- Pb₂Hg₂AsP₂Sb in C2: DFT-PBEsol (remark: doubtful: two programs disagree under PBEsol) volume 29 Å³/atom
- L12 FePt3 in Pm-3m, -1.5% uniaxial strain along [110]: MEAM (force field) (remark: not the ground state) volume 14 Å³/atom; vs experiment: unstrained FePt3 (Pm-3m): volume = 14.42 Å³/atom (diffraction)